At the DFT-r2SCAN level, pyrochlore Gd2Mo2O7 shows a density of 7.41 g/cm^3, an energy relative to competing phases of 44 meV per atom, a cohesive energy of 6.41 eV atom⁻¹ and a D(E_F) of 0.22 per eV per atom.
At the DFT-r2SCAN level, triclinic Y16CoW7O48 (P1, #1) shows an enthalpy of formation of -3.2 eV atom⁻¹.
At the DFT-r2SCAN level, triclinic ordered Ba0.5Ca0.5O2 (P-1, #2) shows a volume per atom of 15 Å^3/atom.
At the r2SCAN+rVV10 level, rhombohedral ZnIn2S4 (R3m, #160) shows an enthalpy of formation of -0.8 eV atom⁻¹.
According to DFT-r2SCAN, rock-salt ThN (Fm-3m) (no spin) has a volume per atom of 17 Å^3/atom. In experiments on ThN (Fm-3m), the volume is 17.07 Å³/atom (diffraction).
At the DFT-r2SCAN level, triclinic RbLiS2O7 (P-1, #2) shows a self-trapping energy E_ST of a hole of 0.985 eV and a self-trapped hole (STH) level above E_v of 2.52 eV.
According to optB86b-vdW, trigonal TbGaI (P-3m1, #164) has a density of 6.88 g/cm^3, an energy relative to competing phases of -67 meV per atom and a D(E_F) of 0.23 per eV per atom.
According to DFT-r2SCAN, the F(i) defect in tetragonal Ba2SrB18 (P4/mmm, #123) has an interstitial fluorine binding energy of 0.35 eV, a lattice volume expansion due to a single fluorine interstitial of 15.1 Å3 and a net cell magnetic moment change ΔM for one added F atom of 0.00 Bohr magnetons.